First-principles data

Calculations on Ga3In2P5 [R3m] (P = 2 GPa) with PBEsol (remark: without LO-TO splitting) yield a highest zone-center phonon of 384 cm⁻¹.

Calculations on Ni2PdPt [R-3m] with EAM (force field) (remark: without LO-TO splitting) yield a highest zone-center phonon of 258 cm⁻¹.

With r2SCAN, we obtain for a sheet of AlCl3 (remark: without LO-TO splitting) a highest zone-center phonon of 494 cm⁻¹.

With PET-MAD-S 1.6+D3(BJ) (machine-learned potential), we obtain for GaIn5P6 [P-4m2] (remark: without LO-TO splitting) a highest zone-center phonon of 356 cm⁻¹.

With EAM (force field), we obtain for TaW3 [P2/m] (remark: without LO-TO splitting) a highest zone-center phonon of 219 cm⁻¹.

With PBE, we obtain for Al2As2GaP [I-4m2] (biaxially strained by +1% in the (001) plane) (remark: without LO-TO splitting) a highest zone-center phonon of 398 cm⁻¹.

Calculations on CaO3Ti [P4mm] with r2SCAN (remark: without LO-TO splitting) yield a highest zone-center phonon of 663 cm⁻¹.

In the lab, unstrained NNaO2 (Imm2) shows a highest zone-centre phonon of 1327 cm⁻¹ (powder, Raman). With PBE, we obtain for NNaO2 [Imm2] (uniaxial [010] strain of -0.8%) (remark: without LO-TO splitting) a highest zone-center phonon of 1290 cm⁻¹.

With PBEsol, we obtain for C2GeSi [P3m1] ((0001) biaxial strain, ε_∥ = +2%, ε_⊥ = 0) (remark: without LO-TO splitting) a highest zone-center phonon of 832 cm⁻¹.

With PET-OMAD-S+D3(BJ) (machine-learned potential), we obtain for InAlSb2 [P3m1] (+0.5% biaxial strain in the (0001) plane) (remark: without LO-TO splitting) a highest zone-center phonon of 307 cm⁻¹.

Measurements on HfO2 (P21/c) find a highest zone-centre phonon of 773 cm⁻¹ (Raman scattering). Calculations on monoclinic HfO2 [P21/c] with PBE (remark: without LO-TO splitting) yield a highest zone-center phonon of 751 cm⁻¹.

With PBE+D3(BJ), we obtain for PbTiN2 [P3m1] (remark: without LO-TO splitting) a highest zone-center phonon of 759 cm⁻¹.